Simulation summary

Q: What does r2SCAN give for V6IrSb (Pm-3)?
A: The formation energy is -0.34 eV per atom.

Task: estimate the r2SCAN result for Ca2RuO4 (dicalcium ruthenate) (Pbca).
Answer: formation energy -2.38 eV per atom

Task: estimate the r2SCAN result for RbUO3 (Pm-3m).
Answer: formation energy -3.18 eV per atom
Experimentally, it has a formation enthalpy of -1521 kJ/mol (298.15 K, solution calorimetry).

Task: estimate the r2SCAN result for Li2Pt4ZnAl (P4/mmm).
Answer: density 13.85 g/cm³, cohesive energy 4.65 eV/atom and states at Fermi level 0.19 per eV per atom

Task: estimate the r²SCAN+rVV10 result for Cs2LaBiS4 (R-3m).
Answer: net magnetic moment 0.00 μB per atom

Task: estimate the PBE result for cubic Laves phase YCo2 (Fd-3m).
Answer: volume 15.4 Å³ per atom
Measurements on it find a volume of 15.65 Å³/atom (diffraction).

Q: What does r2SCAN give for Heusler Fe2VSi (spin polarisation off)?
A: The formation energy is -0.26 eV per atom.

Task: estimate the PBE result for matteuccite (NaHSO4·H2O).
Answer: density 2.01 g/cm³, energy above competing phases 4 meV/atom and cohesive energy 4.02 eV/atom
Experimentally, NaHSO4·H2O (Cc) has a density of 2.118 g/cm³ (matteuccite, single crystal).